Computed values

PbHgSe₂ [R3̄m] (at a pressure of 3 GPa) was studied in PBE, where its calculated band gap equals 0.00 eV. MnVAs₂ [P3̄m1] (with the lattice vectors of MnVSb₂) was studied in PBEsol, where its calculated band gap equals 0.00 eV. Within LAK, Hf3SnO8 [Pmm2] is found to have a calculated band gap of 3.54 eV. Mg₂CdZn₂O₅ [R3m] (under uniaxial strain of -3% in the [0001] direction) was studied in mBJ, where its calculated band gap equals 2.05 eV. Ru₂BSb [P2₁] was studied in PBE, where its calculated band gap equals 0.00 eV. Ti₃GeO₈ [Cmmm] ((010) in-plane biaxial strain of +2.4%) was studied in GW (G₀W₀@PBE), where its calculated band gap equals 2.57 eV. Within HSE06@PBE, HfSn3O8 [Cmmm] (-0.5% biaxial strain in the (001) plane) is found to have a calculated band gap of 3.37 eV. Within PBEsol, TaW₂O₈ [Amm2] is found to have a calculated band gap of 0.00 eV. Within GFN1-xTB (tight binding), Nb3WSe8 [Imm2] (remark: doubtful: this method may have relaxed the cell to another structure than the given one) is found to have a calculated band gap of 0.00 eV. W3MoO12 [I4mm] (+2.4% biaxial strain in the (001) plane, other dimensions held) was studied in PW91, where its calculated band gap equals 0.21 eV. Fe2Pd [I4/mmm] was studied in BLYP, where its calculated band gap equals 0.00 eV. Within HSE06, Sr₂SnTiO₆ [Fm3̄m] is found to have a calculated band gap of 4.89 eV. Within r2SCAN+rVV10, Nb5VN3 [Cm] (+0.75% biaxial strain in the (001) plane) is found to have a calculated band gap of 0.00 eV. Al₃B₅N₈ [Pmm2] (at a pressure of 2 GPa) was studied in vdW-DF-cx (remark: doubtful: the k-points may have missed a band edge, or a crossing of bands), where its calculated band gap equals 2.87 eV. Within WC, SnSrHf2O6 [P4/mmm] (at 3 GPa) is found to have a calculated band gap of 2.94 eV. In the lab, MgZn2O3 (alloy, P63mc) shows a band gap of 3.99 eV (film, optical transmission). Within HSE06@PBE, MgZn₂O₃ [Imm2] (under uniaxial strain of +2% in the [010] direction) is found to have a calculated band gap of 3.12 eV. Within HSE06, Y₃Sc₄InN₈ [Pm] (at a pressure of 3 GPa) is found to have a calculated band gap of 1.48 eV. Ge₂C₃ [R3m] ((0001) in-plane biaxial strain of -3%) was studied in optB88-vdW, where its calculated band gap equals 0.00 eV. In the lab, unstrained CdF2 (Fm-3m) shows a band gap of 8.0 eV (approximate value). CdF₂ [P4₂/mnm] ((001) in-plane biaxial strain of +1.2%) was studied in PBE, where its calculated band gap equals 2.88 eV. Ta₃Nb₅N₈ [P3m1] was studied in PBEsol, where its calculated band gap equals 0.00 eV. CdZn₂Te₃ [P6₃mc] was studied in PBE+D3(BJ), where its calculated band gap equals 0.92 eV. LaAlTa₂O₈ [C2] ((100) in-plane biaxial strain of +2%) was studied in PBE, where its calculated band gap equals 3.41 eV. Within TPSS, MoCrSi₂ [P2₁] ((100) in-plane biaxial strain of +0.8%) is found to have a calculated band gap of 0.00 eV. Within LDA, Th2Co17 [R-3m] (+3% uniaxial strain along [11-20]) is found to have a calculated band gap of 0.00 eV.